Compound & Space group & System & Theory & Remark & Result & expt. \\
\hline
CuBiO$_{2}$ & #71 & -2.25% biaxial strain in the (010) plane, other dimensions held & r²SCAN & - & electron effective mass 0.36 m_0 & - \\
Ba2AlTaO6 & P4/mmm & - & DFT-LDA & doubtful & electron effective mass 0.40 m_0 & - \\
SnGeO$_{4}$ & #65 & +2% biaxial strain in the (001) plane, other dimensions held & GGA-PBEsol & - & ⟨d$_{NN}$⟩ 1.957 Å; shortest Sn–neighbor distance in the first coordination shell 2.048 Å; maximum first-shell bond length around tin 2.130 Å & - \\
tetragonal K2SnCl6 & P4/mnc & +3% uniaxial strain along [001], other dimensions held & PBE0@PBE & - & calculated minimum direct band gap 4.940 eV & - \\
L10 FePt & #123 & - & GGA-PBEsol & - & D(E) averaged from about 0.2 eV below to about 0.2 eV above E$_{F}$ 0.639 states/eV per atom; mean Fermi velocity ⟨v$_{F}$⟩ 5.072 10⁵ m/s; spin polarization near E$_{F}$ -35.73 %; maximum atom-resolved spin moment 2.834 Bohr magnetons & ordered moment = 2.8 μB (for Fe, by neutron diffraction, on a bulk sample) \\
Ga$_{2}$B$_{3}$N$_{3}$P$_{2}$ & #8 & at 5 GPa & GGA-PBE & - & m$_{h}$* (harmonic average over directions) 0.372 m_0 & - \\
Hf$_{3}$SnO$_{8}$ & #38 & - & GLLB-SC & - & electron effective mass 0.58 m_0 & - \\
K$_{2}$Te & #225 & - & HSE & - & calculated minimum direct band gap 3.244 eV & - \\
Ca$_{2}$P & #166 & -1.5% biaxial strain in the (0001) plane & PBE+D3(BJ) & - & D(E) averaged from about 0.2 eV below to about 0.2 eV above E$_{F}$ 0.626 states/eV per atom; mean Fermi velocity ⟨v$_{F}$⟩ 2.934 10⁵ m/s; strain energy per atom 3.403 meV atom⁻¹; avg. in-plane stress (+ = tension) -1.123 GPa & - \\
MoNi$_{2}$Sn & #225 & +1.5% biaxial strain in the (001) plane & GGA-PBEsol & - & D(E) averaged from about 0.2 eV below to about 0.2 eV above E$_{F}$ 1.095 states/eV per atom; mean Fermi velocity ⟨v$_{F}$⟩ 2.310 10⁵ m/s; spin polarization near E$_{F}$ 31.65 %; maximum atom-resolved spin moment 0.724 Bohr magnetons; strain energy per atom -0.977 meV atom⁻¹; avg. in-plane stress (+ = tension) -0.515 GPa & - \\
Cu3Au-type PdCu$_{3}$ & - & - & GGA-PBEsol & - & ΔH$_{f}$ -0.09 eV/atom & - \\
corundum-type Ga$_{2}$O$_{3}$ & - & - & PET-OMAD-S (machine-learned potential) & - & cell volume per atom 9.7 A^3/atom & Ga2O3 (C2/m): volume = 10.44 Å³/atom (273 K, diffraction) \\